Computed values

- Nb₂Ti₂SrO₆ (P4/mmm): r2SCAN+U bulk modulus 195 GPa
- InMgCuTe₃ (P4̄): r²SCAN bulk modulus 45 GPa
- Mn2GeO4 (Imma): r²SCAN bulk modulus 160 GPa; vs lab value: Mn2GeO4 (olivine, Pnma): bulk modulus 123 GPa (powder, 300 K, high-pressure synchrotron x-ray diffraction)
- Ac3VN5 (I4/mcm): r²SCAN bulk modulus 122 GPa
- MoCd₁₅Hg₈Se₁₆S₈ (P1): r2SCAN+rVV10 bulk modulus 53 GPa
- alpha-Al₄SiC₄: r²SCAN bulk modulus 163 GPa; vs lab value: bulk modulus 182 GPa (powder, 295 K, energy-dispersive synchrotron X-ray diffraction to 6 GPa)
- Bi2InS4 (R-3m): r2SCAN+rVV10 bulk modulus 36 GPa
- Sc2NH (P3m1): r²SCAN bulk modulus 128 GPa
- Pt6Si5 (P21/m): r²SCAN bulk modulus 198 GPa
- RuV₂N (P6₃/mmc): r²SCAN bulk modulus 289 GPa
- Mn₂NdSi₂ (I4/mmm): r²SCAN bulk modulus 91 GPa
- Ba3Fe2O6 (I4/mmm): r²SCAN bulk modulus 103 GPa
- LiMgPtAl (F-43m): r²SCAN bulk modulus 103 GPa
- TaSc₃N₄ (P6₃/mmc): r2SCAN+rVV10 bulk modulus 257 GPa
- MnCu₁₆Ca₁₅O₃₂ (I4/mmm): r2SCAN+U bulk modulus 136 GPa
- Sb2Se (P-3m1): r2SCAN+D4 bulk modulus 34 GPa